Simulation summary

| Crystal | Theory | Remark | Formation energy [eV per atom] | experiment |
|---|---|---|---|---|
| gamma-InSe | PBE+D3 | doubtful: it includes the strain energy of another functional's geometry | -0.54 | formation enthalpy -118 kJ/mol, or -0.611 eV per atom (at 298 K) |